crystal	symmetry	case	method	result	expt.
ZnSe (zinc selenide)	P3m1	+3% biaxial strain in the (0001) plane	r²SCANh	computed smallest valence-to-conduction band gap at the same k-point 2.182 eV	unstrained ZnSe (zincblende, F-43m): band gap 2.7 eV (298 K)
lead mercury telluride Pb3HgTe4	Pm	-	GW (G₀W₀@PBEsol)	computed smallest valence-to-conduction band gap at the same k-point 1.232 eV	-
Hg2Zn3S2Se3	R3m	on the lattice of Cd2Zn3S2Se3	r²SCAN50	computed smallest valence-to-conduction band gap at the same k-point 3.318 eV	-
trigonal GST-147	-	+0.8% uniaxial strain along [1-100]	SCAN	computed smallest valence-to-conduction band gap at the same k-point 0.213 eV	-
InGaAsP	P-4m2	+1.5% uniaxial strain along [001]	HSE	computed smallest valence-to-conduction band gap at the same k-point 1.099 eV; strain energy 1.304 meV per atom; tension-positive uniaxial stress 1.166 GPa	-
sodium lithium lanthanum phosphide NaLi2LaP2	P-3m1	-	MGGAC	computed smallest valence-to-conduction band gap at the same k-point 1.767 eV	-
P (phosphorus)	R-3m	-	PBEsol+D3(BJ)	computed smallest valence-to-conduction band gap at the same k-point 1.298 eV	P (black phosphorus, Cmce): band gap 0.36 eV (powder, microwave conductivity)
Zn5Se3STe	Cm	+2% biaxial strain in the (001) plane	GGA-PBEsol	computed smallest valence-to-conduction band gap at the same k-point 0.973 eV	-
H3SBr	R3m	-	HSE06+D3	computed smallest valence-to-conduction band gap at the same k-point 5.740 eV	-
Cs4KCuO2Te	P4/mmm	-	r²SCAN	computed smallest valence-to-conduction band gap at the same k-point 1.045 eV	-
Zn2STe	P-4m2	+1.6% uniaxial strain along [001]	HSE	computed smallest valence-to-conduction band gap at the same k-point 1.886 eV	-
lithium barium copper arsenide LiBa2CuAs2	P-6m2	-	HSE	computed smallest valence-to-conduction band gap at the same k-point 1.108 eV; harmonic mean of the directional hole effective masses 0.188 m₀	-